YAuSn (P63mc) by HISS+SOC => theoretical energy band gap 0.0 eV
Rb2PdF5 (P4/mmm) by SOGGA => volume 19 Å³ per atom
B2 AuMg (Pm-3m), +2.25% biaxial strain in the (001) plane, other dimensions held by r2SCAN => wavenumber of the lowest-lying optical phonon at the Brillouin zone centre (negative if imaginary) 176.9 cm^-1
Al2GaP2As (P3m1, trigonal) by ωB97X => theoretical energy band gap 6.6 eV
rock-salt InN (Fm-3m), +1.5% uniaxial strain along [110] by r2SCAN => E_strained − E_unstrained 2.439 meV atom⁻¹, longitudinal stress in uniaxial tension (+) or compression (−) 4.074 GPa
In7PAs6 (R3m, rhombohedral), at a pressure of 6 GPa by PBEsol (remark: without LO-TO splitting) => highest optical phonon frequency at Γ 342 cm^-1
AsSeCl (P3m1, trigonal) by LDA => theoretical minimum direct band gap 0.981 eV
ZnCN2 (R-3m, rhombohedral) by PBEsol (remark: doubtful) => hole effective mass m_h* harmonically averaged over directions 0.865 m_e
AgKRbAs (P21/m, monoclinic) by PBEsol (remark: doubtful) => mean electronic dielectric constant ε_∞ 7.022, directionally averaged long-wavelength refractive index 2.650
C54 TiGe2, -1% (001) biaxial strain by r2SCAN => wavenumber of the lowest-lying optical phonon at the Brillouin zone centre (negative if imaginary) 101.3 cm^-1
NO2 (P-1), at 8 GPa by HSE06+D3 => theoretical energy band gap 3.7 eV
ordered Cd0.5Mg0.5S0.75Se0.25 (R3m, rhombohedral) by evGW0@r2SCAN => theoretical minimum direct band gap 3.146 eV
Y2OS2 (Cmc21) by rVV10 => bulk modulus B_0 92 GPa
SnSb2Te4 (R-3m), -1.5% uniaxial strain along [1-100], other dimensions held by rVV10 (remark: without LO-TO splitting) => highest optical phonon frequency at Γ 156 cm^-1 [measured: unstrained SnSb2Te4 (R-3m): highest zone-centre phonon 160.9 cm⁻¹ (Raman scattering)]
ordered Hf0.75Ti0.25RhAs (P-43m, cubic) by r2SCAN+rVV10 => volume 18 Å³ per atom
SnSr2I6 (C2/m, monoclinic), +1.5% (001) biaxial strain by HSE06+D3(BJ) => wavenumber of the lowest-lying optical phonon at the Brillouin zone centre (negative if imaginary) 16.95 cm^-1
stannite HgCu2GeS4, +0.5% (110) biaxial strain by GAM => theoretical minimum direct band gap 0.284 eV [measured: unstrained HgCu2GeS4 (high-temperature orthorhombic, Pmn21): band gap 1.6 eV]
CdBa2H6 (Fm-3m, cubic) by RPA@r2SCAN => formation energy from the elements -0.3 eV/atom
ordered Mg0.75Zn0.25O (I-42m, tetragonal) by SevenNet-0 (machine-learned potential) => volume 12 Å³ per atom
ZnCo2In (P4/mmm) by PBEsol => formation energy from the elements 0.1 eV/atom
AlMoV4 (P4/mmm, tetragonal), at a pressure of 4 GPa by PBEsol => electronic DOS in a window of about ±0.2 eV centered on the Fermi energy 0.782 states/eV per atom
Na8SF6 (R-3, rhombohedral) by PET-MAD-S 1.6 (machine-learned potential) => volume 15 Å³ per atom
SrZn2O3 (Cmmm) by HSE12s => CBM effective mass 0.37 m_e
TiNbRu3Al (Amm2) by HSE06 => volume 14 Å³ per atom